Simulation summary

Cu2CdSnO4 (space group P-3m1)
functional: PBEsol
a-axis lattice constant: 3.411 Å
cell parameter along the c axis: 11.49 Å
crystal density: 6.056 g/cm^3
avg. NN distance r_NN: 1.900 Å
shortest center-to-vertex distance in the Sn coordination polyhedron: 2.215 Å
maximum first-shell bond length around tin: 2.215 Å

A15 GaMo3
functional: PBE
a-axis lattice constant: 4.964 Å
crystal density: 9.706 g/cm^3
avg. NN distance r_NN: 2.555 Å
shortest center-to-vertex distance in the Ga coordination polyhedron: 2.775 Å
maximum first-shell bond length around gallium: 2.775 Å
observed: a = 4.943 Å (β-W type)

FeMnCr4B4 (space group P4/m, tetragonal), under uniaxial strain of +1.5% in the [001] direction
functional: PBEsol
a-axis lattice constant: 5.426 Å
cell parameter along the c axis: 2.922 Å
crystal density: 6.988 g/cm^3
avg. NN distance r_NN: 2.021 Å
shortest center-to-vertex distance in the B coordination polyhedron: 1.800 Å
maximum first-shell bond length around boron: 1.800 Å

Zn3MgS4 (space group P3m1, trigonal), (0001) plane strained biaxially by -1.5%
functional: PBEsol
a-axis lattice constant: 3.774 Å
cell parameter along the c axis: 12.72 Å
crystal density: 3.690 g/cm^3
avg. NN distance r_NN: 2.322 Å
shortest center-to-vertex distance in the Mg coordination polyhedron: 2.379 Å
maximum first-shell bond length around magnesium: 2.450 Å

NiFe2Si (space group F-43m, cubic), under 20 GPa pressure
functional: PBEsol
a-axis lattice constant: 5.424 Å
crystal density: 8.260 g/cm^3
avg. NN distance r_NN: 2.349 Å
shortest center-to-vertex distance in the Fe coordination polyhedron: 2.349 Å
maximum first-shell bond length around iron: 2.349 Å
ΔV/V_0: -7.378 %
observed: NiFe2Si (inverse Heusler, Hg2CuTi type, F-43m) at ambient pressure: a = 5.671 Å (XRD refinement)

Sn2Ni2Cu3Ag (space group Pm, monoclinic)
functional: PBEsol
a-axis lattice constant: 5.354 Å
b: 4.322 Å
cell parameter along the c axis: 5.466 Å
crystal density: 9.677 g/cm^3
avg. NN distance r_NN: 2.582 Å
β (conventional cell): 117.6 °

MoIrO5 (space group Amm2, orthorhombic)
functional: PBEsol
a-axis lattice constant: 3.754 Å
b: 3.905 Å
cell parameter along the c axis: 12.34 Å
crystal density: 6.759 g/cm^3
avg. NN distance r_NN: 1.882 Å
shortest center-to-vertex distance in the Ir coordination polyhedron: 1.877 Å

AlIn5Sb6 (space group Immm, orthorhombic)
functional: PBE
a-axis lattice constant: 5.058 Å
b: 8.230 Å
cell parameter along the c axis: 15.88 Å
crystal density: 6.689 g/cm^3
avg. NN distance r_NN: 3.076 Å

ZrCo6Ge6 (space group P6/mmm), +1.5% biaxial strain in the (0001) plane
functional: PBE
a-axis lattice constant: 5.144 Å
cell parameter along the c axis: 7.715 Å
crystal density: 8.270 g/cm^3
avg. NN distance r_NN: 2.454 Å
shortest center-to-vertex distance in the Ge coordination polyhedron: 2.433 Å
maximum first-shell bond length around germanium: 2.664 Å
observed: unstrained ZrCo6Ge6 (P6/mmm): a = 5.061, c = 7.808 Å (single crystal, X-ray diffraction), density 8.45 g/cm³

NbO2 (space group Fm-3m, cubic), under 6 GPa pressure
functional: r²SCAN
a-axis lattice constant: 4.938 Å
crystal density: 6.889 g/cm^3
avg. NN distance r_NN: 2.138 Å
shortest Nb–X distance (X any atom): 2.138 Å
observed: NbO2 (I41/a) at ambient pressure: density 5.9 g/cm³ (X-ray)

Al5PAs4 (space group R3m, rhombohedral), (0001) plane strained biaxially by +3%
functional: PBE
a-axis lattice constant: 4.141 Å
cell parameter along the c axis: 48.56 Å
crystal density: 3.216 g/cm^3
avg. NN distance r_NN: 2.465 Å
shortest center-to-vertex distance in the P coordination polyhedron: 2.389 Å
maximum first-shell bond length around phosphorus: 2.490 Å

Ge3Si (space group P3m1), -3% biaxial strain in the (0001) plane
functional: PBE
a-axis lattice constant: 3.884 Å
cell parameter along the c axis: 13.26 Å
crystal density: 4.716 g/cm^3
avg. NN distance r_NN: 2.402 Å
shortest center-to-vertex distance in the Ge coordination polyhedron: 2.391 Å
maximum first-shell bond length around germanium: 2.485 Å

PbCsCl2Br (space group P4/mmm, tetragonal)
functional: PBEsol
a-axis lattice constant: 5.617 Å
cell parameter along the c axis: 5.902 Å
crystal density: 4.377 g/cm^3
avg. NN distance r_NN: 3.070 Å
shortest center-to-vertex distance in the Br coordination polyhedron: 2.951 Å
maximum first-shell bond length around bromine: 2.951 Å

SnSi2CGe2 (space group I-4m2, tetragonal)
functional: PBEsol
a-axis lattice constant: 3.682 Å
cell parameter along the c axis: 16.74 Å
crystal density: 4.863 g/cm^3
avg. NN distance r_NN: 2.243 Å
shortest center-to-vertex distance in the C coordination polyhedron: 2.063 Å
maximum first-shell bond length around carbon: 2.063 Å

ReFeAs (space group P-62m), at 5 GPa
functional: PBE
a-axis lattice constant: 5.879 Å
cell parameter along the c axis: 3.890 Å
crystal density: 13.56 g/cm^3
avg. NN distance r_NN: 2.324 Å
shortest center-to-vertex distance in the Fe coordination polyhedron: 2.236 Å
maximum first-shell bond length around iron: 2.880 Å

NiPd (space group P-3m1)
functional: PBE
a-axis lattice constant: 2.693 Å
cell parameter along the c axis: 8.521 Å
crystal density: 10.24 g/cm^3
avg. NN distance r_NN: 2.536 Å
shortest center-to-vertex distance in the Pd coordination polyhedron: 2.637 Å
maximum first-shell bond length around palladium: 2.850 Å

Mn4N (space group Pm-3m)
functional: PBEsol
remark: doubtful
a-axis lattice constant: 3.689 Å
crystal density: 7.731 g/cm^3
avg. NN distance r_NN: 1.997 Å
observed: a = 3.871 Å (perovskite, 293 K), density 6.76 g/cm³ (X-ray)

W2NbTa (space group P2/m, monoclinic), under uniaxial strain of -3% in the [010] direction
functional: PBE
a-axis lattice constant: 2.844 Å
b: 4.433 Å
cell parameter along the c axis: 5.422 Å
crystal density: 15.81 g/cm^3
avg. NN distance r_NN: 2.751 Å
shortest center-to-vertex distance in the Ta coordination polyhedron: 2.758 Å

NiZrGe2 (space group Pmn2_1, orthorhombic), (001) plane strained biaxially by +0.5%
functional: PBE
a-axis lattice constant: 3.968 Å
b: 6.124 Å
cell parameter along the c axis: 5.485 Å
crystal density: 7.355 g/cm^3
avg. NN distance r_NN: 2.510 Å
shortest center-to-vertex distance in the Ni coordination polyhedron: 2.439 Å

CoPtNi (space group Imm2), +2% biaxial strain in the (001) plane
functional: PBE
a-axis lattice constant: 2.706 Å
b: 3.703 Å
cell parameter along the c axis: 7.754 Å
crystal density: 13.37 g/cm^3
avg. NN distance r_NN: 2.565 Å
shortest center-to-vertex distance in the Pt coordination polyhedron: 2.561 Å

antiperovskite GaMn3C
functional: PBE
a-axis lattice constant: 3.806 Å
crystal density: 7.425 g/cm^3
avg. NN distance r_NN: 2.061 Å
observed: a = 3.898 Å (cubic perovskite, X-ray diffraction)

RbCd4As3 (space group R-3m)
functional: PBE
a-axis lattice constant: 4.561 Å
cell parameter along the c axis: 37.62 Å
crystal density: 5.585 g/cm^3
avg. NN distance r_NN: 2.826 Å
shortest center-to-vertex distance in the As coordination polyhedron: 2.688 Å
maximum first-shell bond length around arsenic: 3.242 Å
observed: a = 4.475, c = 36.946 Å (200 K, diffraction)

hexagonal LiO
functional: PBEsol
a-axis lattice constant: 3.125 Å
cell parameter along the c axis: 7.558 Å
crystal density: 2.383 g/cm^3
avg. NN distance r_NN: 1.787 Å
shortest center-to-vertex distance in the O coordination polyhedron: 1.531 Å
maximum first-shell bond length around oxygen: 1.531 Å
observed: a = 3.164, c = 7.724 Å (diffraction), density 2.363 g/cm³ (hexagonal)

hexagonal NiMnGe, (0001) plane strained biaxially by -3%
functional: PBE
a-axis lattice constant: 3.962 Å
cell parameter along the c axis: 5.356 Å
crystal density: 8.495 g/cm^3
avg. NN distance r_NN: 2.409 Å
shortest center-to-vertex distance in the Ge coordination polyhedron: 2.288 Å
maximum first-shell bond length around germanium: 2.678 Å
observed: unstrained NiMnGe (NiMnGe type, hexagonal, P63/mmc): a = 4.066, c = 5.391 Å

Zn2HgO3 (space group R3, rhombohedral), (0001) plane strained biaxially by +2.4%
functional: PBEsol
a-axis lattice constant: 5.918 Å
cell parameter along the c axis: 16.35 Å
crystal density: 7.621 g/cm^3
avg. NN distance r_NN: 2.021 Å
shortest center-to-vertex distance in the Hg coordination polyhedron: 2.215 Å
maximum first-shell bond length around mercury: 2.299 Å

MnFeCo6 (space group P4/mmm), -0.8% biaxial strain in the (110) plane
functional: PBEsol
remark: doubtful
a-axis lattice constant: 3.454 Å
cell parameter along the c axis: 6.892 Å
crystal density: 9.377 g/cm^3
avg. NN distance r_NN: 2.423 Å
shortest center-to-vertex distance in the Co coordination polyhedron: 2.422 Å
maximum first-shell bond length around cobalt: 2.457 Å

Ni4GeSi3 (space group R3), -3% biaxial strain in the (0001) plane
functional: PBEsol
a-axis lattice constant: 6.172 Å
cell parameter along the c axis: 8.183 Å
crystal density: 7.227 g/cm^3
avg. NN distance r_NN: 2.328 Å
shortest center-to-vertex distance in the Si coordination polyhedron: 2.308 Å
maximum first-shell bond length around silicon: 2.909 Å

VTa2MoO8 (space group Cm, monoclinic), (001) plane strained biaxially by -1%
functional: PBE
a-axis lattice constant: 12.14 Å
b: 3.971 Å
cell parameter along the c axis: 6.783 Å
crystal density: 6.736 g/cm^3
avg. NN distance r_NN: 1.924 Å
shortest center-to-vertex distance in the Mo coordination polyhedron: 1.772 Å

ZrSSe (space group P3m1, trigonal), under uniaxial strain of +2.4% in the [11-20] direction
functional: PBE+D3(BJ)
a-axis lattice constant: 3.695 Å
cell parameter along the c axis: 5.861 Å
crystal density: 4.779 g/cm^3
avg. NN distance r_NN: 2.593 Å
shortest center-to-vertex distance in the Zr coordination polyhedron: 2.549 Å
maximum first-shell bond length around zirconium: 2.708 Å

PbMgS2 (space group Pmmn, orthorhombic), under uniaxial strain of -1% in the [100] direction
functional: PBEsol
a-axis lattice constant: 3.802 Å
b: 5.696 Å
cell parameter along the c axis: 7.996 Å
crystal density: 5.670 g/cm^3
avg. NN distance r_NN: 2.649 Å
shortest center-to-vertex distance in the S coordination polyhedron: 2.579 Å

ScSbGe2Te2 (space group P4mm), -1% biaxial strain in the (001) plane
functional: PBEsol
a-axis lattice constant: 3.875 Å
cell parameter along the c axis: 9.155 Å
crystal density: 6.852 g/cm^3
avg. NN distance r_NN: 2.892 Å
shortest center-to-vertex distance in the Ge coordination polyhedron: 2.740 Å
maximum first-shell bond length around germanium: 2.941 Å

SnNa4O3 (space group Cc, monoclinic), (100) plane strained biaxially by -1.6%
functional: r²SCAN
a-axis lattice constant: 5.821 Å
b: 16.33 Å
cell parameter along the c axis: 5.755 Å
crystal density: 3.332 g/cm^3
avg. NN distance r_NN: 2.157 Å
shortest center-to-vertex distance in the Sn coordination polyhedron: 2.025 Å